Computed values

| Crystal | Symmetry | Case | Functional | Remark | Result | experiment |
|---|---|---|---|---|---|---|
| AsO$_6$PbPt | #149 | neutral $\mathrm{Pb_{i}}$, supercell size: 27 atoms | MS0 | - | electronic density of states near the Fermi level (within about 0.4 eV) 0.229 states/eV per atom | - |
| MgPb$_2$S$_2$Se | #156 | (11$\bar{2}$0) face, d$_{slab}$ = 8.1 Å | HSE03 | - | computed band gap 2.28 eV | - |
| Bi$_2$InTi$_5$ | #140 | (101) face, d$_{slab}$ = 12.0 Å | LDA | - | work function Φ 4.15 eV | - |
| HfZrBi | Pnma | (100) surface, 11.2 Å film | SevenNet-l3i5 (machine-learned potential) | - | surface energy σ 1.19 J/m2 | - |
| HfN$_6$NbTi$_4$ | #156 | $\mathrm{Sn_{Ti}}$ (site 1 of 4), 1-in-16 replacement | HSE06 | doubtful: it includes the strain energy of another functional's geometry | substitution energy E$_{sub}$ 7.48 eV | - |
| CrRu$_2$ | #62 | (100) face, d$_{slab}$ = 7.7 Å | PBEsol | - | surface energy σ 3.31 J/m2 | - |
| In$_2$Rh$_2$Sn | #164 | (10$\bar{1}$0) face, d$_{slab}$ = 3.8 Å | r2SCAN+SOC | doubtful | electronic density of states near the Fermi level (within about 0.2 eV) 0.678 states/eV per atom | - |
| MnCo2Al3 | P4/mmm | - | PBEsol | - | volume per atom 11.6 Å^3/atom | - |
| BaRh$_2$Si$_2$ | #14 | (010) face, d$_{slab}$ = 10.0 Å | r²SCAN | - | mean NN distance 2.494 Å; slab thickness between the outermost nuclei 8.824 Å; shortest interatomic distance d$_{min}$ 2.250 Å | - |
| AgLa$_2$Li$_5$Y$_4$ | #139 | - | PET-OMat-S (machine-learned potential) | - | B$_0$ 32 GPa | - |
| CuNb$_2$ | #140 | (101) face, d$_{slab}$ = 3.8 Å | CHGNet 0.3.0 (machine-learned potential) | - | surface energy σ 1.73 J/m2 | - |
| Ca$_3$N$_3$Ni$_4$Si$_4$ | #139 | $\mathrm{Al_{Si}}$ (site 1 of 2), 25% Al doping | LDA | - | electronic density of states near the Fermi level (within about 0.4 eV) 0.286 states/eV per atom | - |
| fluorite-type PtSn$_2$ | #225 | $\mathrm{Lu_{Pt}}$, 1-in-8 replacement | r2SCAN+SOC | doubtful: it includes the strain energy of another functional's geometry | substitution energy E$_{sub}$ 1.82 eV | - |
| Cu$_2$RuTa | #139 | (100) face, d$_{slab}$ = 3.6 Å | PBEsol | - | work function Φ 4.33 eV | - |
| P$_2$SrZn$_2$ | #164 | (11$\bar{2}$0) face, d$_{slab}$ = 8.1 Å | r²SCAN | - | computed minimum direct energy gap 1.607 eV | bulk P2SrZn2 (P-3m1): smallest direct gap = 1.89 eV (powder, diffuse reflectance) |
| AuLiP$_2$ | #9 | $\mathrm{Cu_{Au}}$, 1-in-10 replacement | r²SCAN | - | unit-cell parameter a 6.400 Å; lattice parameter b 9.651 Å; c-axis length 5.439 Å; average of the 2 shortest interatomic distances from the doping site 2.251 Å; ΔV/V (per-atom volumes) -0.978 % | - |
| Zr8CN2 | C2/m | (001) surface, 14.6 Å film | r²SCAN | - | surface energy σ 1.63 J/m2 | - |
| AgAu$_6$Mg | #187 | neutral $\mathrm{H_{i}}$, pure-element reservoirs, 24-atom supercell | PBEsol | - | ΔE$_f$ 0.72 eV | - |
| Ga$_8$MgNi$_6$ | #148 | neutral $\mathrm{Mg_{Ga}}$ (6-fold site), pure-element reservoirs, 30-atom supercell | HSE06 | doubtful: it includes the strain energy of another functional's geometry | ΔE$_f$ 0.62 eV | - |
| BiLiSr | #62 | (100) face, d$_{slab}$ = 8.1 Å | WC | - | ionization potential 3.64 eV | - |
| LiGdS2 | R-3m | - | PBEsol | - | largest single-site spin moment (m$_{max}$) 6.774 μB | - |
| Al$_6$Ga$_2$Ru | #157 | neutral $\mathrm{V_{Al}}$ (13-fold site), supercell size: 27 atoms | MVS | - | electronic density of states near the Fermi level (within about 0.4 eV) 0.256 states/eV per atom | - |
| B1 BaO | - | $\mathrm{Ce_{Ba}}$, 25% Ce doping | TM | doubtful: the moment doesn't fit the electron count, so bands are partly filled on this k-mesh | net spin magnetic moment per cell 1.199 μB; largest single-site spin moment (m$_{max}$) 1.009 μB | - |
| BC$_4$CuN$_4$ | #215 | - | TASK | - | computed largest eigenvalue gap in the neighborhood of the Fermi level 3.679 eV; computed gap between the highest occupied and lowest unoccupied levels 3.679 eV | - |